Computed values

compound	symmetry	system	theory	result	experiment
alpha-tantalum	-	-	DFT (PBEsol)	electronic density of states near the Fermi level (within about 0.2 eV) 1.305 states/eV per atom; mean Fermi velocity ⟨vF⟩ 6.122 10⁵ m/s; direction-averaged Drude plasma frequency 9.100 eV; product of resistivity and electron mean free path, averaged over directions 4.132 10⁻¹⁶ Ω m²	plasma energy 6.2 eV
hcp cadmium	-	-	DFT-LDA	electronic density of states near the Fermi level (within about 0.2 eV) 0.212 states/eV per atom; mean Fermi velocity ⟨vF⟩ 14.40 10⁵ m/s	-
gold	Fm-3m	+1% isotropic strain within the (001) plane	DFT-LDA	electronic density of states near the Fermi level (within about 0.2 eV) 0.285 states/eV per atom; mean Fermi velocity ⟨vF⟩ 13.35 10⁵ m/s; direction-averaged Drude plasma frequency 8.890 eV; Drude plasma frequency for light polarized in the basal plane 8.891 eV; ħω_p,c 8.888 eV; product of resistivity and electron mean free path, averaged over directions 8.385 10⁻¹⁶ Ω m²	unstrained Au (Fm-3m): plasma energy 9 eV (approximate, Drude plasma energy), plasma energy 8.9 eV (Drude fit with constant interband permittivity), plasma energy 9.01 eV (unscreened Drude value)
CsCl-type cobalt aluminide	-	+1.5% isotropic strain within the (111) plane	DFT (PBEsol)	electronic density of states near the Fermi level (within about 0.2 eV) 0.441 states/eV per atom; mean Fermi velocity ⟨vF⟩ 3.107 10⁵ m/s; direction-averaged Drude plasma frequency 4.021 eV; Drude plasma frequency for light polarized in the basal plane 4.010 eV; ħω_p,c 4.043 eV; product of resistivity and electron mean free path, averaged over directions 16.88 10⁻¹⁶ Ω m²	-
MoVN2	Imm2	-	RPBE	electronic density of states near the Fermi level (within about 0.2 eV) 0.507 states/eV per atom; mean Fermi velocity ⟨vF⟩ 3.790 10⁵ m/s	-
B2 RuTi	Pm-3m	+3% isotropic strain within the (110) plane	r2SCAN meta-GGA	electronic density of states near the Fermi level (within about 0.2 eV) 0.229 states/eV per atom; mean Fermi velocity ⟨vF⟩ 7.053 10⁵ m/s; direction-averaged Drude plasma frequency 4.481 eV; product of resistivity and electron mean free path, averaged over directions 17.54 10⁻¹⁶ Ω m²; energy relative to the unstrained structure 29.56 meV/atom; average in-plane normal stress (+ tensile, − compressive) 10.44 GPa	-
hexagonal close-packed lutetium	-	+3% biaxial strain in (0001), no Poisson relaxation	r2SCAN meta-GGA	electronic density of states near the Fermi level (within about 0.2 eV) 1.686 states/eV per atom; mean Fermi velocity ⟨vF⟩ 2.974 10⁵ m/s; direction-averaged Drude plasma frequency 3.941 eV; Drude plasma frequency for light polarized in the basal plane 3.396 eV; ħω_p,c 4.852 eV; product of resistivity and electron mean free path, averaged over directions 10.61 10⁻¹⁶ Ω m²	-
AuCu3-type In3Y	-	+1.5% biaxial strain in (001), no Poisson relaxation	r2SCAN meta-GGA	electronic density of states near the Fermi level (within about 0.2 eV) 0.421 states/eV per atom; mean Fermi velocity ⟨vF⟩ 7.699 10⁵ m/s; direction-averaged Drude plasma frequency 6.420 eV; Drude plasma frequency for light polarized in the basal plane 6.280 eV; ħω_p,c 6.689 eV; product of resistivity and electron mean free path, averaged over directions 11.50 10⁻¹⁶ Ω m²	-
WTiHfC2	R3m	-	r2SCAN meta-GGA	electronic density of states near the Fermi level (within about 0.2 eV) 0.252 states/eV per atom	-
fcc iridium	-	uniaxially strained by +1.2% along [001]	DFT (PBEsol)	electronic density of states near the Fermi level (within about 0.2 eV) 0.899 states/eV per atom; mean Fermi velocity ⟨vF⟩ 8.018 10⁵ m/s; direction-averaged Drude plasma frequency 10.67 eV; Drude plasma frequency for light polarized in the basal plane 10.64 eV; ħω_p,c 10.72 eV; product of resistivity and electron mean free path, averaged over directions 3.694 10⁻¹⁶ Ω m²	Ir (Fm-3m): product of resistivity and mean free path 3.8 10⁻¹⁶ Ω m² (film, 295 K, by Fuchs' model, Fuchs-Sondheimer fit of resistivity against thickness)
PbMgLi2	Fm-3m	-	WC	electronic density of states near the Fermi level (within about 0.2 eV) 0.248 states/eV per atom; mean Fermi velocity ⟨vF⟩ 8.489 10⁵ m/s	-
ruthenium aluminide	P6_3/mmc	constrained to the AgAl lattice	DFT-LDA	electronic density of states near the Fermi level (within about 0.2 eV) 1.121 states/eV per atom; mean Fermi velocity ⟨vF⟩ 3.310 10⁵ m/s	-
TaTiMoP3	P3m1	-	DFT (PBEsol)	electronic density of states near the Fermi level (within about 0.2 eV) 0.382 states/eV per atom; G_Hill 113.6 GPa; Young's modulus E in the Hill approximation 285.0 GPa; C11 268.1 GPa; C12 113.6 GPa; C13 159.8 GPa	-
W3Ta	Pm-3m	constrained to the TaCo3 lattice	revPBE	electronic density of states near the Fermi level (within about 0.2 eV) 0.884 states/eV per atom; mean Fermi velocity ⟨vF⟩ 5.332 10⁵ m/s	-
tetragonal lanthanum dicarbide	-	-	DFT (PBEsol)	electronic density of states near the Fermi level (within about 0.2 eV) 0.330 states/eV per atom; mean Fermi velocity ⟨vF⟩ 7.377 10⁵ m/s; direction-averaged Drude plasma frequency 5.769 eV; Drude plasma frequency for light polarized in the basal plane 5.372 eV; ħω_p,c 6.490 eV; product of resistivity and electron mean free path, averaged over directions 12.18 10⁻¹⁶ Ω m²	-
GaAg2Sc	Fm-3m	-	DFT-LDA	electronic density of states near the Fermi level (within about 0.2 eV) 0.354 states/eV per atom; mean Fermi velocity ⟨vF⟩ 6.486 10⁵ m/s; G_Hill 22.88 GPa; Young's modulus E in the Hill approximation 64.50 GPa; C11 124.5 GPa; C12 115.8 GPa	-